Calculated properties

Task: estimate the PBEsol result for La2ZnTiO6 [No. 148].
Answer: theoretical electronic band gap 3.04 eV
Experiment gives La2ZnTiO6 (P21/c) a band gap of 3.9 eV (powder, diffuse reflectance).

Task: estimate the HSE06 result for Pb3Zr2SnO9 [No. 156] (at the lattice parameters of Pb3Zr2TiO9).
Answer: theoretical electronic band gap 4.15 eV

Q: What does HSEsol give for Ta2VB4 [No. 71]?
A: The theoretical electronic band gap is 0.00 eV.

Task: estimate the r2SCAN-L result for Cu2ZnPbO4 [No. 12] (at the lattice parameters of Cu2ZnSnO4).
Answer: theoretical electronic band gap 0.00 eV

Q: What does r²SCAN give for LiNiBr4 [No. 82] (remark: not the ground state)?
A: The theoretical electronic band gap is 0.88 eV.

Q: What does ωB97X give for Ba2Pb3SnS6 [No. 5]?
A: The theoretical electronic band gap is 5.83 eV.

Task: estimate the LDA result for GaBrI2 [No. 2] (pressurized to 8 GPa).
Answer: theoretical electronic band gap 0.56 eV

Task: estimate the DD-RSH-CAM result for Mg4Ga2AsPN8 [No. 6].
Answer: theoretical electronic band gap 4.60 eV